{"compound": "ZrPdPtSi2", "space_group": "I-4m2", "method": "DFT (r2SCAN)", "density ρ [g/cm^3]": 9.347, "mean nearest-neighbor separation [Å]": 2.484, "mean Pt–neighbor distance (4 nearest neighbors) [Å]": 2.426, "mean Pd–neighbor distance (4 nearest neighbors) [Å]": 2.426}
{"compound": "Pb2Sn2MgCdSe6", "space_group": "C2", "method": "hybrid DFT (HSE06)", "density ρ [g/cm^3]": 6.643, "mean nearest-neighbor separation [Å]": 2.851, "lattice parameter a [Å]": 7.315, "b lattice parameter [Å]": 12.61, "lattice parameter c [Å]": 7.317, "β (conventional cell) [°]": 110.8}
{"compound": "Mn8Ga3Ge", "space_group": "Amm2", "method": "DFT (r2SCAN)", "density ρ [g/cm^3]": 6.391, "mean nearest-neighbor separation [Å]": 2.588, "lattice parameter a [Å]": 5.299, "b lattice parameter [Å]": 5.296, "lattice parameter c [Å]": 13.36, "mean Ge–neighbor distance (9 nearest neighbors) [Å]": 2.644}
{"compound": "Sr2CaCu3O6", "space_group": "C2/m", "method": "DFT (r2SCAN)", "density ρ [g/cm^3]": 5.485, "mean nearest-neighbor separation [Å]": 2.089, "lattice parameter a [Å]": 8.706, "b lattice parameter [Å]": 5.493, "lattice parameter c [Å]": 6.416, "β (conventional cell) [°]": 97.93}
{"compound": "TaNbVO6", "space_group": "Cm", "method": "hybrid DFT (HSE06)", "density ρ [g/cm^3]": 6.191, "mean nearest-neighbor separation [Å]": 1.884, "lattice parameter a [Å]": 9.873, "b lattice parameter [Å]": 3.735, "lattice parameter c [Å]": 6.824, "β (conventional cell) [°]": 116.2}
{"compound": "HfZr3Ni4Ge4", "space_group": "Pm", "method": "DFT (r2SCAN)", "density ρ [g/cm^3]": 8.770, "mean nearest-neighbor separation [Å]": 2.515, "lattice parameter a [Å]": 6.539, "b lattice parameter [Å]": 3.871, "lattice parameter c [Å]": 7.311, "β (conventional cell) [°]": 90.10}
{"compound": "NbPt3S8", "space_group": "P-3m1", "method": "rVV10", "density ρ [g/cm^3]": 6.469, "mean nearest-neighbor separation [Å]": 2.447, "lattice parameter a [Å]": 7.190, "lattice parameter c [Å]": 5.359, "mean Pt–neighbor distance (6 nearest neighbors) [Å]": 2.445, "mean Nb–neighbor distance (6 nearest neighbors) [Å]": 2.509}
{"compound": "Ag2SiSTe2", "space_group": "Cmc21", "method": "hybrid DFT (HSE06)", "density ρ [g/cm^3]": 5.419, "mean nearest-neighbor separation [Å]": 2.431, "lattice parameter a [Å]": 13.25, "b lattice parameter [Å]": 7.427, "lattice parameter c [Å]": 6.614, "mean S–neighbor distance (4 nearest neighbors) [Å]": 2.439}
{"compound": "Y2Lu2S3O4", "space_group": "Amm2", "method": "DFT (r2SCAN)", "density ρ [g/cm^3]": 6.317, "mean nearest-neighbor separation [Å]": 2.250, "lattice parameter a [Å]": 8.131, "b lattice parameter [Å]": 3.729, "lattice parameter c [Å]": 11.93, "mean Y–neighbor distance (4 nearest neighbors) [Å]": 2.252}
{"compound": "CsRb3Pt2Bi4", "space_group": "Amm2", "method": "hybrid DFT (HSE06)", "density ρ [g/cm^3]": 6.802, "mean nearest-neighbor separation [Å]": 3.087, "lattice parameter a [Å]": 7.010, "b lattice parameter [Å]": 7.635, "lattice parameter c [Å]": 14.74, "mean Cs–neighbor distance (2 nearest neighbors) [Å]": 3.911}
{"compound": "Y3Pt2Cd4", "space_group": "C2/m", "method": "DFT (r2SCAN)", "density ρ [g/cm^3]": 8.868, "mean nearest-neighbor separation [Å]": 2.851, "lattice parameter a [Å]": 13.57, "b lattice parameter [Å]": 4.013, "lattice parameter c [Å]": 9.297, "β (conventional cell) [°]": 125.1}
{"compound": "LaRh2SiP", "space_group": "I4mm", "method": "DFT (r2SCAN)", "density ρ [g/cm^3]": 7.891, "mean nearest-neighbor separation [Å]": 2.558, "mean Rh–neighbor distance (4 nearest neighbors) [Å]": 2.428}
{"compound": "La3ScO6", "space_group": "R3", "method": "DFT (r2SCAN)", "density ρ [g/cm^3]": 5.896, "mean nearest-neighbor separation [Å]": 2.219, "lattice parameter a [Å]": 6.016, "lattice parameter c [Å]": 15.04, "mean La–neighbor distance (6 nearest neighbors) [Å]": 2.448, "mean Sc–neighbor distance (6 nearest neighbors) [Å]": 2.158}
{"compound": "Lu4SnGeTe2", "space_group": "I-4", "method": "hybrid DFT (HSE06)", "density ρ [g/cm^3]": 6.240, "mean nearest-neighbor separation [Å]": 2.822, "lattice parameter a [Å]": 6.664, "lattice parameter c [Å]": 13.74, "mean Ge–neighbor distance (4 nearest neighbors) [Å]": 2.723, "mean Sn–neighbor distance (4 nearest neighbors) [Å]": 2.906}
{"compound": "BaPb4S5", "space_group": "Immm", "method": "hybrid DFT (HSE06)", "density ρ [g/cm^3]": 6.737, "mean nearest-neighbor separation [Å]": 2.970, "lattice parameter a [Å]": 4.271, "b lattice parameter [Å]": 6.059, "lattice parameter c [Å]": 21.46, "mean S–neighbor distance (6 nearest neighbors) [Å]": 3.029}
{"compound": "ScPt4In3", "space_group": "C2/m", "method": "DFT (r2SCAN)", "density ρ [g/cm^3]": 13.40, "mean nearest-neighbor separation [Å]": 2.738, "mean Pt–neighbor distance (8 nearest neighbors) [Å]": 2.846}
{"compound": "Sc8MnFeCu6", "space_group": "Fmmm", "method": "DFT (r2SCAN)", "density ρ [g/cm^3]": 5.127, "mean nearest-neighbor separation [Å]": 2.782, "lattice parameter a [Å]": 6.488, "b lattice parameter [Å]": 9.226, "lattice parameter c [Å]": 18.43, "mean Fe–neighbor distance (8 nearest neighbors) [Å]": 2.805}
{"compound": "Na2LaYTe4", "space_group": "P2/m", "method": "DFT (PBEsol)", "density ρ [g/cm^3]": 5.072, "mean nearest-neighbor separation [Å]": 3.127, "lattice parameter a [Å]": 7.745, "b lattice parameter [Å]": 4.472, "lattice parameter c [Å]": 7.849, "β (conventional cell) [°]": 109.2}
{"compound": "CsRbAg6Te4", "space_group": "C2/m", "method": "hybrid DFT (HSE06)", "density ρ [g/cm^3]": 4.779, "mean nearest-neighbor separation [Å]": 2.873, "lattice parameter a [Å]": 18.04, "b lattice parameter [Å]": 6.153, "lattice parameter c [Å]": 10.66, "β (conventional cell) [°]": 126.1}
{"compound": "Pb2TiSnO6", "space_group": "I4mm", "method": "DFT (PBEsol)", "density ρ [g/cm^3]": 8.690, "mean nearest-neighbor separation [Å]": 2.075, "lattice parameter a [Å]": 5.658, "lattice parameter c [Å]": 8.083, "mean Ti–neighbor distance (5 nearest neighbors) [Å]": 1.946, "mean Sn–neighbor distance (5 nearest neighbors) [Å]": 2.043}
{"compound": "Mo2As3", "space_group": "C2/m", "method": "DFT (r2SCAN)", "density ρ [g/cm^3]": 7.935, "mean nearest-neighbor separation [Å]": 2.509, "lattice parameter a [Å]": 13.41, "b lattice parameter [Å]": 3.275, "lattice parameter c [Å]": 9.665, "β (conventional cell) [°]": 124.7, "experiment": "b = 3.235, c = 9.643 Å (quoted from ICSD 43184, on the paper's own axes)"}
{"compound": "Cd2Zn2S3Se", "space_group": "Cm", "method": "hybrid DFT (HSE06)", "density ρ [g/cm^3]": 4.699, "mean nearest-neighbor separation [Å]": 2.417, "lattice parameter a [Å]": 14.95, "b lattice parameter [Å]": 4.037, "lattice parameter c [Å]": 7.028, "β (conventional cell) [°]": 117.9}
{"compound": "Mo2Sn3Te10", "space_group": "C2/m", "method": "DFT (PBEsol)", "density ρ [g/cm^3]": 7.150, "mean nearest-neighbor separation [Å]": 2.787, "lattice parameter a [Å]": 14.91, "b lattice parameter [Å]": 3.691, "lattice parameter c [Å]": 15.86, "β (conventional cell) [°]": 103.8}
{"compound": "NiPdPt2Bi4", "space_group": "P2/m", "method": "DFT (r2SCAN)", "density ρ [g/cm^3]": 13.08, "mean nearest-neighbor separation [Å]": 2.772, "mean Ni–neighbor distance (8 nearest neighbors) [Å]": 2.783, "mean Pd–neighbor distance (8 nearest neighbors) [Å]": 2.834}